Simulation summary

O4SbTa (space group C2/c) / MPB, on r2SCAN with the gap of HSE06 / minimum waveguide pitch (two guides, λ = 450 nm): 520 nm
CN4Sc5 (space group I4/m) / anisotropic Eliashberg theory in r2SCAN / anisotropic Eliashberg Tc (r2SCAN, with any spin-orbit correction): 0.0 K
Cu3AgP8 (space group P1) / DFT (r2SCAN) / rigidity modulus: 36.6 GPa / elastic modulus (E): 93.9 GPa
SrNiH3 (space group P63/mmc) / DFT (r2SCAN) / E_form: -0.45 eV atom⁻¹
Al2O10TiV2 (space group P21/m) / r2SCAN+U / bulk modulus: 138 GPa
Sc3Hf2WOs6 (space group P-3m1) / DFT (r2SCAN) / r2SCAN resistivity of a square wire of width 8 nm at 300 K: 28.9 μΩ cm
Mg3N2 (space group Ia-3) / evGW0 from r2SCAN / minimum direct band gap (evGW0): 3.44 eV [experiment: band gap 2.8 eV (anti-bixbyite)]
CoFe4Ga (space group P4/mmm) / DFT (r2SCAN) / E_form: -0.08 eV atom⁻¹
AgAl3O12Si3Tl2 (space group Cc) / a fit to the RPA's screening (on r2SCAN's bands) / inverse screening radius: 1.24 Å⁻¹
Ac5GePb3 (space group P63/mcm), (0001) surface plane / DFT (r2SCAN) / surface energy per unit area: 0.69 J m⁻²
O7PbTi3 (space group I-4m2) / HSE06, on the structure from r2SCANh / ε∞ (HSE06): 6.09
FeO6S2 (space group P-1) / r2SCAN+U (remark: without scattering by spins) / a-axis lattice thermal conductivity κ_lat at 300 K (r2SCAN+U, phonon BTE): 2.56 W/mK / r2SCAN+U phonon thermal conductivity in the b direction at 300 K from the Boltzmann transport equation: 1.89 W/mK / r²SCAN+U Boltzmann transport lattice thermal conductivity κ_lat along [001] at 300 K: 1.84 W/mK / maximum directional κL at 300 K from the r2SCAN+U phonon Boltzmann transport equation: 2.61 W/mK / average κL at 300 K without isotope scattering (r2SCAN+U, phonon BTE): 2.08 W/mK
CoGaMo (space group F-43m) / r2SCAN+rVV10 / V/N: 14.4 Å3/atom
HfN6Re2W (space group Amm2) / hybrid DFT (HSE06) / computed minimum direct band gap: 0.45 eV
GaS (space group R3m) / HSE06+D3 / computed bandgap energy: 2.18 eV [experiment: GaS (3-layer polytype, R3m): band gap 2.53 eV (nanostructure, optical)]
GeS4Tl2 (space group P-1) / DD-r2SCANH with spin-orbit coupling / bandgap difference (lowest direct − fundamental, DD-r2SCANH): 0.15 eV
N2NbO4TaTi (space group P-1) / Meep, on r2SCAN with the gap of HSE06 / metalens zone efficiency at 532 nm: 80 %
Ag8BrCl (space group P4/nmm) / DFT (r2SCAN) / ωp,mid/ωp,max (principal values): 1 / solar-weighted absorptance of a planar surface: 30 % / visible light transmission (VLT) at 10 nm film thickness: 68 % / −ε1/ε2 at 633 nm: 2.54 / R(633 nm): 76 % / difference in reflectivity between polarization directions at a wavelength of 633 nm: 18 points
Cu2HgSe4Ti (space group I-42m), (001) surface plane / DFT (r2SCAN) / IP: 5.56 eV
MgO3Zn2 (space group R3m) / G0W0 with spin-orbit coupling / computed bandgap energy: 3.64 eV [experiment: MgO3Zn2 (alloy, P63mc): band gap 3.99 eV (film, optical transmission)]
BeCo4Ga2Ti (space group P4/mmm) / DFT (r2SCAN) / V/N: 11.3 Å3/atom
S2Se16 (space group P-1) / r2SCAN's bands fitted to HSE06's (with spin-orbit coupling) / HSE06 band gap of the underlying bands, including spin–orbit coupling: 2.25 eV
Mg2SSe (space group R-3m), temperature: 300 / Boltzmann equation in PET-MAD, on a structure that the potential relaxed and DFT didn't / proportion of lattice thermal conductivity due to interband phonon tunnelling at 300 K (Boltzmann transport, machine-learned interatomic potential): 4.31 % / proportion of heat-carrying phonon scattering due to 4-phonon interactions at 300 K (Peierls-Boltzmann equation, machine-learning force field): 11.6 % / phonon mean free path at 50% cumulative lattice thermal conductivity at 300 K (BTE, machine-learning potential): 13.7 nm / MLIP lattice thermal conductivity in the a direction at 300 K from the phonon BTE: 5.07 W/mK / b-axis lattice thermal conductivity at 300 K (machine-learned interatomic potential, phonon BTE): 5.07 W/mK / κL,c(300 K) from MLIP + phonon BTE: 5.14 W/mK
InLuN2 (space group P3m1), temperature: 300 / Boltzmann equation in r2SCAN / directionally averaged lattice thermal conductivity κL at 300 K from the r2SCAN phonon BTE: 19.15 W/mK / 300 K lattice thermal conductivity (LTC) in the lowest-κ direction from r2SCAN Boltzmann transport calculations: 13.47 W/mK / κL anisotropy (max/min) at 300 K from the r²SCAN phonon BTE: 1.63 / average frequency-normalised phonon broadening at 300 K at the r2SCAN level: 1.3 % / coherence fraction κC/(κP + κC) at 300 K from r2SCAN BTE calculations: 0.46 %
MnP-type PtGe (space group Pnma) / isotropic Eliashberg theory in r2SCAN / r2SCAN superconducting transition temperature from isotropic Eliashberg theory: 0.0 K [experiment: superconducting temperature 0.4 K]
GeS3Sc4 (space group I4/mmm) / DFT (r2SCAN) / rigidity modulus: 66 GPa / elastic modulus (E): 163 GPa
InSn (space group P4/mmm) / r2SCAN+rVV10 / current spin polarization P (majority minus minority): 0.00 % / root-mean-square band velocity at EF: 15.29 10⁵ m/s / minimum directional plasma frequency: 9.64 eV / ρλ figure of merit: 7.2 10⁻¹⁶ Ω m² / resistivity–mean free path product along the most favorable axis: 6.7 10⁻¹⁶ Ω m² / product of bulk resistivity and mean free path along the least favourable axis: 8.2 10⁻¹⁶ Ω m²
MnS8V4 (space group F-43m) / DFT (r2SCAN) / computed minimum direct band gap: 0.47 eV
CuAu-ordered InGaP2 (space group P-4m2) / DFT (r2SCAN) / E_form: -0.42 eV atom⁻¹
Bi2Sb2C3H6Te5Cl2 (space group P-1) / hybrid DFT (HSE06) / computed minimum direct band gap: 0.78 eV
MnRhBi3 (space group Cmmm) / phonons alone in PBEsol, with the spins held in order, at 300 K / phonon-limited electron MFP at 300 K: 4.5 nm / phonon contribution to the electrical resistivity at 300 K: 95.87 μΩ cm
Ag2HgO4Si (space group Fmm2) / hybrid DFT (HSE06) / computed minimum direct band gap: 1.51 eV